DFT results

farringtonite Mg<sub>3</sub>(PO<sub>4</sub>)<sub>2</sub> was studied in AM05, where its volume equals 12 A^3/atom. Measurements on it find a volume of 10.99 Å³/atom (diffraction).

Within rVV10, A15 Zr<sub>3</sub>Au is found to have a volume of 21 A^3/atom. In the lab, Zr3Au (Pm-3n) shows a volume of 20.64 Å³/atom (diffraction).

SrIn<sub>2</sub>O<sub>4</sub> (space group Pnma) was studied in r2SCAN+D3, where its volume equals 13 A^3/atom. Experiment gives SrIn2O4 (Pnma) a volume of 13.10 Å³/atom (diffraction).

black orthorhombic CsPbI<sub>3</sub> was studied in BEEF-vdW, where its volume equals 52 A^3/atom. Experimentally, it has a volume of 47.46 Å³/atom (295 K, diffraction).

Within r2SCAN0, fergusonite LaNbO<sub>4</sub> is found to have a volume of 14 A^3/atom. As measured, it has a volume of 13.95 Å³/atom (diffraction).

Within LAK, OsO2 (space group P42/mnm) is found to have a volume of 11 A^3/atom. Experiment gives it a volume of 10.75 Å³/atom (diffraction).

CaWO<sub>4</sub> (space group I4<sub>1</sub>/a) was studied in r2SCANh, where its volume equals 13 A^3/atom. Experimentally, it has a volume of 13.04 Å³/atom (298 K, diffraction).

antifluorite K<sub>2</sub>S was studied in r2SCAN, where its volume equals 34 A^3/atom. Measurements on it find a volume of 33.65 Å³/atom (diffraction).

Within HSE06+D3, SrB<sub>6</sub> (space group Pm-3m) is found to have a volume of 10 A^3/atom.

half-Heusler ZrCoSb (space group F-43m) was studied in LAK, where its volume equals 19 A^3/atom.

AgBiP2Se6 (space group R-3) was studied in r2SCAN, where its volume equals 27 A^3/atom. In experiments on AgBiP2Se6 (R-3), the volume is 25.30 Å³/atom (293 K, diffraction).

Within PBE+D3, EuVO4 (space group I41/amd) is found to have a volume of 14 A^3/atom.

cubic Laves phase PrPt<sub>2</sub> was studied in BLYP, where its volume equals 21 A^3/atom. In experiments on it, the volume is 19.09 Å³/atom (diffraction).

Within PBEsol, tetragonal AgInS<sub>2</sub> is found to have a volume of 24 A^3/atom. Experimentally, it has a volume of 24.16 Å³/atom (diffraction).

tetradymite-type Sb<sub>2</sub>Te<sub>2</sub>Se was studied in r2SCANh, where its volume equals 32 A^3/atom. Experimentally, it has a volume of 30.32 Å³/atom (302 K, diffraction).

Within vdW-DF2, Ba3Ta2Se9 (space group P21/c) is found to have a volume of 32 A^3/atom. Measurements on it find a volume of 28.37 Å³/atom (273 K, diffraction).